{"formula": "orthorhombic CuNiLaCa", "sg": "Amm2", "case": "[001] axis strained by -4.5%, remaining dimensions unchanged", "xc": "r²SCAN+SOC", "density of electronic states g(E) within roughly 0.2 eV on either side of the Fermi level [states/eV per atom]": 0.704, "average band velocity magnitude at E_F [10⁵ m/s]": 3.639}
{"formula": "KRbTl2O2", "sg": "Cm", "xc": "r²SCAN+D3(BJ)-ATM", "hole effective mass (harmonic mean over directions) [m₀]": 1.650}
{"formula": "monoclinic RhClBr2", "sg": "C2/m", "xc": "SCAN+rVV10", "theoretical E_g [eV]": 1.71}
{"formula": "Ca2CuO3", "sg": "Immm", "case": "-3% uniaxial strain along [100], other dimensions held", "xc": "PBEsol+DMFT", "long-time d-shell moment in the paramagnet (maximum over sites) [Bohr magnetons]": 0.750, "largest instantaneous d-electron local moment [Bohr magnetons]": 0.905}
{"formula": "rhombohedral MoWO6", "sg": "R3m", "case": "external pressure of 4 GPa", "xc": "DFT-PBEsol", "average volume per atom [Å³ per atom]": 13.6}
{"formula": "orthorhombic SnPdSb2", "sg": "Cmmm", "xc": "PBEsol+DMFT", "long-time d-shell moment in the paramagnet (maximum over sites) [Bohr magnetons]": 0.018, "largest instantaneous d-electron local moment [Bohr magnetons]": 0.723, "ratio of the quasiparticle effective mass to the band mass": 1.005}
{"formula": "tetragonal Cr2Ta", "sg": "I41/amd", "xc": "DFT (r2SCAN)", "average volume per atom [Å³ per atom]": 13.6, "observed": "Cr2Ta (P63/mmc): volume 14.11 Å³/atom (diffraction)"}
{"formula": "rhombohedral InRh3Ca2", "sg": "R-3m", "xc": "DFT-PBEsol", "remark": "without LO-TO splitting", "maximum zone-center phonon frequency (no LO-TO splitting) [cm-1]": 266}
{"formula": "tetragonal AgPdHf2", "sg": "P4/mmm", "xc": "hybrid DFT (HSE06)", "average volume per atom [Å³ per atom]": 19.0}
{"formula": "rhombohedral PbSc2S4", "sg": "R-3m", "xc": "BEEF-vdW", "minimum optical phonon frequency ω_min at the Γ point (imaginary modes negative) [cm-1]": 15.11}
{"formula": "rhombohedral Hg2Mg3Se5", "sg": "R3m", "xc": "DFT-PBEsol", "theoretical E_g^dir [eV]": 0.398}
{"formula": "Ti4ZrN4", "sg": "I4/m", "case": "-4.5% biaxial strain in the (001) plane, other dimensions held", "xc": "MACE-MPA-0 (machine-learned potential)", "E(ε) − E(0) [meV per atom]": 93.90, "average in-plane stress (tensile positive) [GPa]": -33.63}
{"formula": "tetragonal PtLaSi", "sg": "I41md", "xc": "rev-vdW-DF2", "density of electronic states g(E) within roughly 0.2 eV on either side of the Fermi level [states/eV per atom]": 0.655}
{"formula": "AgCuGa2S2Te2", "sg": "C2", "case": "on the lattice of AgCuIn2S2Te2", "xc": "DFT (r2SCAN)", "remark": "without LO-TO splitting", "maximum zone-center phonon frequency (no LO-TO splitting) [cm-1]": 259}
{"formula": "monoclinic CdZnHgMgTe4", "sg": "Cm", "xc": "BEEF-vdW", "E_f [eV/atom]": -0.44}
{"formula": "trigonal SnHf2SSe5", "sg": "P3m1", "case": "uniaxially strained by +0.8% along [11-20]", "xc": "r²SCAN+D3(BJ)", "average volume per atom [Å³ per atom]": 25.3}
{"formula": "cubic CoFe4Cr", "sg": "F-43m", "case": "at the lattice parameters of CrFe4Pd", "xc": "HSEsol", "density of electronic states g(E) within roughly 0.2 eV on either side of the Fermi level [states/eV per atom]": 0.662, "spin polarization near the Fermi level [%]": -57.77, "max. atomic spin moment m_s [Bohr magnetons]": 3.567}
{"formula": "trigonal Pt2Hf2Se7Te", "sg": "P3m1", "case": "external pressure of 2 GPa", "xc": "rVV10", "minimum optical phonon frequency ω_min at the Γ point (imaginary modes negative) [cm-1]": 21.79}
{"formula": "monoclinic InAl3Ca2O8", "sg": "Pm", "xc": "rMS-RPBEl", "mixing energy relative to CaAl2O4 and CaIn2O4 in the P21/m structure [meV per atom]": 50.16}
{"formula": "tetragonal bismuth antimonate", "sg": "I41/a", "xc": "DFT-PBEsol", "remark": "without LO-TO splitting", "maximum zone-center phonon frequency (no LO-TO splitting) [cm-1]": 679, "observed": "BiSbO4 (C2/c): highest zone-centre phonon 783 cm⁻¹ (powder, Raman)"}
{"formula": "orthorhombic HgZnS2", "sg": "Pmn21", "case": "-1.5% biaxial strain parallel to (001)", "xc": "DFT-PBEsol", "theoretical E_g [eV]": 0.47}
{"formula": "trigonal Sn2Co2Ge", "sg": "P-3m1", "xc": "DFT (LDA)", "density of electronic states g(E) within roughly 0.2 eV on either side of the Fermi level [states/eV per atom]": 0.621}
{"formula": "ZnScAsSe", "sg": "R3m", "xc": "optB88-vdW", "hole effective mass (harmonic mean over directions) [m₀]": 1.580}
{"formula": "CSi3", "sg": "P3m1", "xc": "hybrid DFT (HSE06)", "density of electronic states g(E) within roughly 0.2 eV on either side of the Fermi level [states/eV per atom]": 0.125}
{"formula": "hexagonal InMo4C2As", "sg": "P-6m2", "case": "at the lattice parameters of V4InC2As", "xc": "r²SCAN-L", "density of electronic states g(E) within roughly 0.2 eV on either side of the Fermi level [states/eV per atom]": 0.564}
{"formula": "tetragonal Al5Rh3", "sg": "P4mm", "xc": "r²SCAN+SOC", "density of electronic states g(E) within roughly 0.2 eV on either side of the Fermi level [states/eV per atom]": 0.431}
{"formula": "tetragonal ZnLiKSe2", "sg": "I-4m2", "xc": "HSE06+BSE", "refractive index at 589 nm including excitonic effects": 2.574}
{"formula": "2H-TaS2", "sg": "P63/mmc", "case": "+1.5% biaxial strain in the (0001) plane", "xc": "HSE06+D3(BJ)", "remark": "without LO-TO splitting", "maximum zone-center phonon frequency (no LO-TO splitting) [cm-1]": 418, "observed": "unstrained TaS2 (2H, P63/mmc): highest zone-centre phonon 404 cm⁻¹ (single crystal, 300 K, Raman spectroscopy)"}
{"formula": "tetragonal Nb4Ta3", "sg": "I4/mmm", "case": "(001)-plane biaxial strain: -2.4%, cell clamped out of plane", "xc": "AM05", "density of electronic states g(E) within roughly 0.2 eV on either side of the Fermi level [states/eV per atom]": 1.420}
{"formula": "PtGe2", "sg": "Fm-3m", "xc": "rev-vdW-DF2", "E_f [eV/atom]": -0.27}
{"formula": "orthorhombic chromium monoboride", "xc": "DFT-PBEsol", "transverse sound velocity v_t of the polycrystalline aggregate [km s⁻¹]": 6.052, "Debye characteristic temperature from elastic data [K]": 989.7}
{"formula": "trigonal Zr2S", "sg": "P-3m1", "xc": "HSE12s", "average volume per atom [Å³ per atom]": 20.0}